Calculations on MoCl6 in P-31m with TASK yield an average electron effective mass of 1.42 m_0.
Calculations on rubidium magnesium copper telluride (RbMgCuTe2) in No. 119 (uniaxial ε_[110] = +3%, ε_⊥ = 0) with OFR2 (remark: doubtful) yield a hole conductivity effective mass (directional harmonic mean) of 0.678 m_0.
With HSE06, we obtain for aluminum gallium phosphide (Al4GaP5) in No. 82 a calculated smallest valence-to-conduction band gap at the same k-point of 2.802 eV.
Calculations on Ti6SiC2 in No. 174 with LDA (remark: doubtful: it includes the strain energy of another functional's geometry) yield a ΔH_f of -0.6 eV per atom.
Calculations on tin niobium oxide (Sn2Nb2O7) in No. 12 with LDA yield an average electron effective mass of 0.87 m_0.
With r2SCAN, we obtain for barium strontium manganese oxide (BaSrMn4O8) in No. 162 a DOS within ~0.4 eV of E_F of 0.326 states/eV per atom, a spin polarization around the Fermi energy of 100 % and a maximum spin magnetic moment on a single atom of 3.694 Bohr magnetons.
With HISS, we obtain for CsMnBr3 in P63/mmc (+1% biaxial strain in the (0001) plane) (remark: not the ground state; doubtful) a hole conductivity effective mass (directional harmonic mean) of 0.990 m_0.
Calculations on Cr3GaTiSe8 in R3m (spins parallel) with MGGAC yield a maximum spin magnetic moment on a single atom of 3.033 Bohr magnetons.
With r2SCAN, we obtain for CoPtNi2Cu4 in I4mm a DOS within ~0.2 eV of E_F of 0.692 states/eV per atom, a spin polarization around the Fermi energy of -39.42 %, a C11 of 178.5 GPa, a C12 of 233.1 GPa, a C13 of 161.4 GPa and a C33 of 226.7 GPa.
Calculations on the Zr-Ti-Nb compound ZrTi2Nb6 in No. 12 with r2SCAN yield a θ_D^el of 238.6 K.
With PBEsol, we obtain for rubidium thulium oxide (RbTmO2) in No. 166 a volume per atom of 16 A^3/atom. Experiment gives it a volume of 16.57 Å³/atom (diffraction).
Calculations on rhombohedral barium bismuthate in No. 148 (uniaxial strain ∥ [0001]: -3%) with WC yield a calculated VBM–CBM gap of 0.4 eV.
Calculations on the Y-Zn-Ga compound YZnGa in No. 187 with RPA@r²SCAN (remark: doubtful: it includes the strain energy of another functional's geometry) yield a ΔH_f of -0.6 eV per atom.
Calculations on Ga2Al2NSb3 in No. 156 (keeping the Ga2Al2NAs3 lattice) with r2SCAN yield a nearest-neighbor distance averaged over all atoms of 2.256 Å and an average distance from the Sb site to its 4 nearest neighbors of 2.435 Å.
Calculations on Mg2RuCu in P4/mmm (+1% biaxial strain in the (110) plane) with SCAN yield a calculated VBM–CBM gap of 0.0 eV.
With PBEsol, we obtain for cesium uranium zirconium telluride (CsUZrTe5) in No. 51 (+2.25% [001]/[010] shear strain) a DOS within ~0.4 eV of E_F of 0.884 states/eV per atom, a spin polarization around the Fermi energy of 69.18 %, a maximum spin magnetic moment on a single atom of 1.783 Bohr magnetons, a total energy per atom referenced to zero strain of 0.527 meV per atom and a shearing stress of 0.229 GPa.
Calculations on cesium bismuth chloride (CsBiCl6) in No. 166 (keeping the CsSbCl6 lattice) with HSE06 yield a calculated smallest valence-to-conduction band gap at the same k-point of 1.947 eV.
With SOGGA11, we obtain for SnGe2SSe2 in No. 44 (remark: doubtful: it relaxed to a cell whose proportions differ from the given one's by over 8%) a ΔH_f of -0.2 eV per atom.
With revTPSS, we obtain for cobalt indium tin antimonide (Co4In3Sn2Sb) in No. 156 (remark: doubtful: it includes the strain energy of another functional's geometry) a ΔH_f of 0.1 eV per atom.
With r²SCAN+D3(BJ)-ATM, we obtain for Ga6AlPSb6 in No. 44 (remark: doubtful) an average electron effective mass of 0.06 m_0.
With r2SCAN, we obtain for 2H-copper(I) aluminate a volume per atom of 10 A^3/atom. As measured, it has a volume of 9.99 Å³/atom (diffraction).
With r2SCAN, we obtain for the Ti-Ru-Ag compound Ti8Ru3Ag in No. 123 a C33 of 209.6 GPa, a C44 of 81.57 GPa, a Poisson's ratio from the Hill-averaged bulk and shear moduli of 0.282, a longitudinal acoustic velocity (polycrystalline average) of 6.086 km s⁻¹, a polycrystalline transverse sound velocity of 3.353 km s⁻¹ and a θ_D^el of 444.3 K.
With optPBE-vdW, we obtain for C6H16CoN10O8 in No. 2 (+1.2% equibiaxial strain in (001)) a maximum spin magnetic moment on a single atom of 2.639 Bohr magnetons.
With PBEsol, we obtain for platinum nickel germanide (PtNi6Ge) in No. 187 (FM ordering) a net magnetic moment μ of 0.2 Bohr magnetons per atom.